Calculated properties

antifluorite sodium selenide was studied in GGA-PBE, where its calculated band gap E_g equals 2.01 eV. thallium(I) sulfide (R3) was studied in HSEsol, where its calculated min. direct gap equals 1.41 eV. As measured, it has a band gap of 1.12 eV (anti-CdI2-type superstructure, optical absorption).